Simulation summary

rigid-ion Morse (force field) predicts that Ba4ZrSn3O12 (Im-3m) has a lowest Γ-point phonon frequency excluding acoustic modes (imaginary reported as negative) of 99.64 cm^-1.
r2SCAN gives Hf3CN2 (P-3m1) a density of electronic states g(E) within roughly 0.2 eV on either side of the Fermi level of 0.262 states/eV per atom.
rev-vdW-DF2 predicts that CdZnSeTe (Pmm2) (+1% biaxial strain in the (001) plane) has a V/N of 29.8 Å3/atom.
PBE gives CaCd2 (P6/mmm) a ΔHf of -0.34 eV/atom.
r2SCAN predicts that Pb2Sn2TeSSe2 (P4/mmm) (+1.5% biaxial strain in the (100) plane) has a c lattice constant of 37.42 Å, a calculated density of 6.768 g/cm^3, an average nearest-neighbor distance ⟨dNN⟩ of 2.991 Å, a distance from Pb to its farthest first-shell neighbor of 3.351 Å and a (100) out-of-plane strain of -1.014 %.
PET-OMat-S (machine-learned potential) predicts that WMo3N2 (Imm2) has a V/N of 12.3 Å3/atom.
LAK predicts that SrHfSe3 (Pm-3m) (remark: without LO-TO splitting) has a highest Γ-point phonon frequency of 212 cm^-1.
r2SCAN predicts that LaTeCl (P4/nmm) (-1.2% uniaxial strain along [110]) has an electron band mass of 0.43 m_e.
SCAN predicts that Ta3GeSn2 (P3m1) has a ΔHf of 0.39 eV/atom.
r2SCAN+rVV10 predicts that manganese sulfide (I-4m2) (-2% biaxial strain in the (001) plane) has a magnetization M of 0.00 μ_B/atom.
BLYP predicts that Ti2AlN (P63/mmc) (-3% biaxial strain in the (0001) plane, other dimensions held) has a theoretical Eg of 0.00 eV. As measured, unstrained Ti2AlN (MAX phase, P63/mmc) has a band gap of 0 eV (a metal, no gap).
MACE-MPA-0+D3(BJ) (machine-learned potential) predicts that AlBiO3 (R-3) (+1.2% biaxial strain in the (0001) plane) (remark: without LO-TO splitting) has a highest Γ-point phonon frequency of 658 cm^-1.
PBE0@PBE gives cubic perovskite lanthanum aluminate (+3% uniaxial strain along [110]) a theoretical minimum direct band gap of 5.689 eV. Experiment gives unstrained LaAlO3 (perovskite, R-3c) a band gap of 5.6 eV.
revPBE+D3(BJ) gives Cu3In5Sn3Sb (Amm2) (-0.8% uniaxial strain along [010]) a density of electronic states g(E) within roughly 0.4 eV on either side of the Fermi level of 0.400 states/eV per atom.
mBJ predicts that Mg2ZnO3 (P-6m2) (-0.5% biaxial strain in the (0001) plane) has a theoretical minimum direct band gap of 4.202 eV.
PBE gives Cr2PI (Pmn2_1) (+2% uniaxial strain along [001], other dimensions held) a magnetization M of 0.00 μ_B/atom.
PET-OMat-S (machine-learned potential) predicts that HfNbSi2 (Pmmm) has a ΔHf of -0.39 eV/atom.
r2SCAN predicts that hafnium silicate (Ima2) has an electron band mass of 0.81 m_e.
rev-vdW-DF2 predicts that SnZrReSe6 (P3m1) has a magnetization M of 0.09 μ_B/atom.
PBEsol gives Ta2WMo2 (Fmmm) a V/N of 16.3 Å3/atom.
HSE06 gives cuprite (cuprous oxide) (+2.25% shear strain between [001] and [110]) a theoretical Eg of 1.93 eV. When unstrained Cu2O (cuprite, Pn-3m) is measured, the band gap is 2.17 eV (single crystal, 1.2 K, optical absorption).
rev-vdW-DF2 predicts that B2NAs (P3m1) has a V/N of 12.0 Å3/atom.
r2SCAN predicts that TaZrSi2 (Pmc2_1) has a density of electronic states g(E) within roughly 0.2 eV on either side of the Fermi level of 0.412 states/eV per atom.
HSE06+D3(BJ) gives vanadium(III) oxychloride (Pmmn) (+0.75% biaxial strain in the (001) plane) a highest spin magnetic moment among all atomic sites of 1.539 μ_B. In experiments on unstrained VOCl (orthorhombic, Pmmn), the ordered moment is 1.48 μB (for V, 4 K).